Compound  Symmetry  Case  measured  Method  Result
tetragonal germanium disulfide  P42/nmc, no. 137  -  GeS2 (I-42d): volume 22.88 Å³/atom (diffraction)  optB86b-vdW  volume 22.2 Å³ per atom
hexagonal InSiPS  P63mc, no. 186  -  -  HSE06 with spin-orbit coupling where it matters, at 300 K  density-of-states mass of the electrons in HSE06 3.02 mₑ
Be4AlSbTe4  R3m  -  -  HSE06  calculated least direct gap 2.43 eV
trigonal PbGe5O12  P-31m, no. 162  -  -  r2SCAN  bulk modulus 218 GPa
rhombohedral Cs8TlPb6BiO12  R3, no. 146  -  -  HSE06  volume 28.0 Å³ per atom
tetragonal Li6Cd5SnSb4  I-4, no. 82  -  -  r²SCAN+rVV10  bulk modulus 43 GPa
cubic titanium dioxide  Pn-3m, no. 224  -  TiO2 (phase not stated): band gap 3.2 eV (bulk)  HSE06  calculated band gap 4.38 eV
orthorhombic copper indium sulfide  Pmc21, no. 26  temperature: 300  CuInS2 (chalcopyrite, I-42d): thermal conductivity 0.037 W/(cm K)  HSE06  lattice thermal conductivity in its best direction at 300 K by the Boltzmann equation in HSE06 9.62 W/(m K); mean lattice thermal conductivity with one isotope of each element at 300 K by the Boltzmann equation in HSE06 8.80 W/(m K); share of the heat-carrying phonons' scattering that is by four-phonon collisions in HSE06 at 300 K 21 %; free path beyond which half of the heat is carried at 300 K by the Boltzmann equation in HSE06 250.2 nm; lattice thermal conductivity along a at 300 K by the Boltzmann equation in HSE06 9.62 W/(m K); lattice thermal conductivity along b at 300 K by the Boltzmann equation in HSE06 7.43 W/(m K)
orthorhombic MgZnB24C4  Imm2, no. 44  -  -  r2SCAN  bulk modulus 237 GPa
Sr3W5N12  I4132  -  -  HSE06  calculated least direct gap 1.91 eV
rhombohedral MgHfO2  R3m, no. 160  -  -  TASK  calculated band gap 1.40 eV
orthorhombic Zr2O  Pnnm, no. 58  -  -  r2SCAN  phonon-limited resistivity at 300 K 35.0 μΩ cm